Within DFT-PBE, kesterite-type Cu2ZnSnS4 (-2.25% uniaxial strain along [001], other dimensions held) is found to have a computed band gap Eg of 0.0 eV.

Within DFT-PBEsol, rhombohedral CdZn4S5 (R3m) is found to have an electron band mass of 0.16 mₑ.

Within DFT (LDA), monoclinic NbTi3Si4 (Pm) is found to have an average volume per atom of 14 Å³/atom.

Within DFT (LDA), tetragonal FeTe (P4/nmm) (on the lattice of FeSe) is found to have a DOS within ~0.2 eV of EF of 0.851 states/eV per atom, a ⟨vF⟩ of 2.972 10⁵ m/s, a DOS spin polarization near EF of -19.35 % and a largest atomic spin magnetic moment of 1.858 μ_B.

Within DFT-r2SCAN, rock-salt PbTe (Fm-3m) (+2.4% uniaxial strain along [001], other dimensions held) is found to have a lowest zone-center optical phonon frequency (negative if imaginary) of -37.42 cm^-1.

As measured, Zn0.6Mg0.4O (alloy, wurtzite, P63mc) has an optical gap of 4.35 eV (film, 298 K, direct-gap plot, excitonic edge, barrier layer, optical transmittance). Within DFT-r2SCAN, orthorhombic Mg2Zn3O5 (Imm2) is found to have a computed minimum direct energy gap of 1.939 eV.

tetragonal Bi2TiAlO6 (I4/m) (at 12 GPa) was studied in DFT-PBE, where its DOS within ~0.2 eV of EF equals 0.313 states/eV per atom.

When Rh (Fm-3m) is measured, the volume is 13.75 Å³/atom (diffraction). Within GFN1-xTB (tight binding), cubic Rh (Fm-3m) is found to have an average volume per atom of 14 Å³/atom.

zinc-blende HfC was studied in DFT (LDA), where its average volume per atom equals 15 Å³/atom.

Within rev-vdW-DF2, trigonal Ge2Y2Te5 (P-3m1) is found to have an average volume per atom of 31 Å³/atom.

As measured, unstrained ZnS (P63mc) has a volume of 19.81 Å³/atom (diffraction). wurtzite ZnS (+0.75% uniaxial strain along [0001]) was studied in rev-vdW-DF2, where its average volume per atom equals 20 Å³/atom.

A sheet of BiSb3Se3Te3 (+3% uniaxial strain in its plane, at right angles to a shortest lattice vector, other dimensions held) was studied in DFT (LDA), where its computed minimum direct energy gap equals 0.906 eV.

SnGeSe4 (I-4) (+1.5% biaxial strain in the (001) plane, other dimensions held) was studied in PET-OMat-S+D3(BJ) (machine-learned potential) (remark: doubtful: it relaxed to a cell whose proportions differ from the given one's by over 8%), where its E_strained − E_unstrained equals 1.358 meV per atom and its average in-plane stress (tensile positive) equals 0.506 GPa.

Within HSEsol, rhombohedral B2AsSb (R3m) (+2% uniaxial strain along [0001]) is found to have a computed minimum direct energy gap of 2.336 eV.

Within DFT-r2SCAN, rhombohedral MgAl2SnO6 (R32) (at 12 GPa) is found to have a volume change of -5.379 %.

Within DFT-PBE, tetragonal TaMoC2 (P4/mmm) (+1% uniaxial strain along [110]) is found to have an average volume per atom of 11 Å³/atom.

Ta2AlCN2 (Pm) was studied in rSCAN, where its DOS within ~0.2 eV of EF equals 0.329 states/eV per atom.

orthorhombic Na2AuP (Cmcm) was studied in PBE+D3(BJ), where its ΔHf equals -0.5 eV atom⁻¹.

Within r2SCAN+rVV10, trigonal Sn3SiC2 (P3m1) (+1.2% biaxial strain in the (0001) plane) is found to have an average volume per atom of 19 Å³/atom.

TlPbBr3 (Pm-3m) was studied in MS2, where its electron band mass equals 0.63 mₑ.

cubic Ga4PN3 (P-43m) (on the lattice of Al4PN3) was studied in DFT-PBEsol (remark: doubtful), where its speed of sound (longitudinal, polycrystalline) equals 7.042 km/s, its polycrystalline transverse sound velocity equals 3.640 km/s and its Debye temperature from elastic constants equals 521.2 K.

As measured, Si0.5Ge0.5 (diamond-type random alloy, Fd-3m) has a highest zone-centre phonon of 490 cm⁻¹ (film, 300 K, Raman scattering). Within GFN1-xTB (tight binding), hexagonal SiGe (P-6m2) (-1.5% biaxial strain in the (10-10) plane, other dimensions held) (remark: without LO-TO splitting) is found to have a maximum zone-center phonon frequency (no LO-TO splitting) of 408 cm^-1.

Within r2SCAN+rVV10, cubic Pd3Hg (Pm-3m) is found to have an average volume per atom of 16 Å³/atom.

As measured, unstrained Al2O3 (corundum, R-3c) has a highest zone-centre phonon of 751 cm⁻¹ (ceramic, Raman backscattering). Within DFT-PBE, rhombohedral Al2O3 (R3m) (-3% biaxial strain in the (0001) plane) (remark: without LO-TO splitting) is found to have a maximum zone-center phonon frequency (no LO-TO splitting) of 947 cm^-1.

orthorhombic InAlPSb (Pmm2) (+1.5% biaxial strain in the (010) plane) was studied in GW (G0W0@PBE), where its computed minimum direct energy gap equals 0.756 eV.

TaTi3Si4 (Pmmm) (+1% uniaxial strain along [001]) was studied in DFT-PBEsol, where its unit-cell edge length a equals 3.538 Å, its unit cell dimension b equals 4.297 Å, its unit cell dimension c equals 7.633 Å, its theoretical density equals 6.253 g cm⁻³, its mean nearest-neighbour (NN) spacing equals 2.594 Å and its min. Si–1NN distance equals 2.575 Å.

In experiments on S (Fddd), the Young's modulus is 19.5 GPa. In experiments on S (amorphous, glassy), the shear modulus is 2.1 GPa (273 K). S (P3121) was studied in PBE+D3(BJ), where its G_VRH equals 9.31 GPa, its Hill Young's modulus EH equals 23.43 GPa, its elastic stiffness coefficient c11 equals 13.99 GPa, its elastic stiffness coefficient c12 equals 5.03 GPa and its elastic stiffness coefficient c13 equals 10.98 GPa.

Within DFT-PBE, rhombohedral AgAlPt3O8 (R3m) is found to have a computed minimum direct energy gap of 1.123 eV.

In the lab, Sb2Se3 (orthorhombic, Pnma) shows a smallest direct gap of 1.17 eV (298 K). Sb2Se3 (C2/m) was studied in LAK, where its computed minimum direct energy gap equals 0.590 eV.

Within PET-OMat-S (machine-learned potential), orthorhombic Fe5Co2 (Fmmm) (-1.2% biaxial strain in the (001) plane) is found to have an average volume per atom of 11 Å³/atom.

WMoAl10 (P312) (at 4 GPa) was studied in PW91, where its DOS within ~0.4 eV of EF equals 0.176 states/eV per atom.

Within MACE-MPA-0 (machine-learned potential), Al4P2BiSb (Pmm2) (+2.4% uniaxial strain along [010]) is found to have an E_strained − E_unstrained of 3.031 meV per atom and a tension-positive uniaxial stress of 1.588 GPa.